Computed values

Calculations on WPtAu [P4/nmm] with EAM (force field) (remark: doubtful: it relaxed to a cell whose proportions differ from the given one's by over 8%) yield a C11 of 205.8 GPa, a C12 of 119.5 GPa, a C13 of 163.7 GPa, a C33 of 164.8 GPa and a C44 of 54.19 GPa. With MGGAC, we obtain for a neutral vacancy on the cadmium sublattice in tetragonal Mg2CdZnO4 [P4/mmm, No. 123] (32 atoms/cell) (remark: doubtful: the moment doesn't fit the electron count, so bands are partly filled on this k-mesh) a calculated largest E_g near the Fermi energy of 1.802 eV and a calculated E_LUMO − E_HOMO of 0.000 eV. Calculations on the (11-20) surface of YTlSeTe [P-6m2] (4.2 Å film) with HSEsol yield a calculated smallest valence-to-conduction band gap at the same k-point of 2.879 eV. Calculations on germanium on the gallium site (site 2 of 4) in monoclinic CdGa4P4S [Cm, No. 8] (sublattice concentration 1/12) with hybrid DFT (HSE06) (remark: doubtful: it includes the strain energy of another functional's geometry) yield a ΔE_sub of 1.97 eV. Calculations on the (0001) surface of Fr2RbSb [P63/mmc] (12.0 Å film) with DFT (PBEsol) yield an E_vac − E_CBM of 1.87 eV. Calculations on the tetragonal Rb(001) surface [I4/mmm, No. 139] (16.0-Å-thick slab) with r2SCAN+SOC yield a vacuum work function of 2.06 eV. Experimentally, Rb (Im-3m) has a work function of 2.16 eV. Calculations on a (010) thin film of Mg5Rh6Bi (t_film ≈ 13 Å, surface ∥ parent {110}_cubic, outermost Mg → Li) with DFT (PBEsol) yield a density of states N(E) averaged over approximately E_F ± 0.2 eV of 0.718 states/eV per atom. With r2SCAN+SOC, we obtain for the triclinic Au8ZnAl2(100) surface [P-1, No. 2] (9.0-Å-thick slab) a calculated band gap of 0.00 eV. Calculations on the tetragonal Ta2Mo3(110) surface [P4/mmm, No. 123] (6.7-Å-thick slab) with DFT (PBEsol) yield a surface energy of 3.16 J/m^2. With DFT (r2SCAN), we obtain for a neutral tin-on-zinc antisite defect in tetragonal RuZnSn4 [I4/mcm, No. 140] (24 atoms/cell) an average outward displacement of the defect's nearest neighbors of 0.080 Å and a displacement d_max of the most displaced host atom of 0.116 Å. Calculations on palladium on the germanium site in chalcopyrite ZnGeP2 (sublattice concentration 1/8) with DFT (PBEsol) yield a calculated largest E_g near the Fermi energy of 0.360 eV and a calculated E_LUMO − E_HOMO of 0.000 eV. Experimentally, undoped ZnGeP2 (chalcopyrite, I-42d) has a band gap of 2.2 eV (298 K). With DFT (PBEsol), we obtain for rhombohedral Hf3NbMn8 [R3m, No. 160] an a-axis lattice constant of 4.845 Å and a c-axis lattice parameter of 23.71 Å. Calculations on monoclinic Li3AcAs2 [C2/m, No. 12] with DFT (PBEsol) yield a bulk modulus of 51 GPa. With DFT (r2SCAN), we obtain for SrB2C2 [I4/mcm] a C33 of 161.6 GPa, a C44 of 61.66 GPa, a VRH Poisson's ratio of 0.207, a longitudinal sound velocity v_l (polycrystalline) of 8.455 km s⁻¹, a transverse sound velocity v_t of the polycrystalline aggregate of 5.141 km s⁻¹ and a Debye temperature from elastic constants of 740.9 K. With HSE12, we obtain for a neutral rhodium-on-indium antisite defect in tetragonal Zr2Rh2In [P4/mbm, No. 127] (30 atoms/cell) a density of states N(E) averaged over approximately E_F ± 0.4 eV of 0.479 states/eV per atom. With r2SCAN+D3(BJ), we obtain for a freestanding sheet of 1T-SnS2 (2L) a mean NN distance of 2.569 Å, an out-of-plane distance between the outermost atoms of 8.890 Å and a mean interlayer d-spacing of 5.961 Å.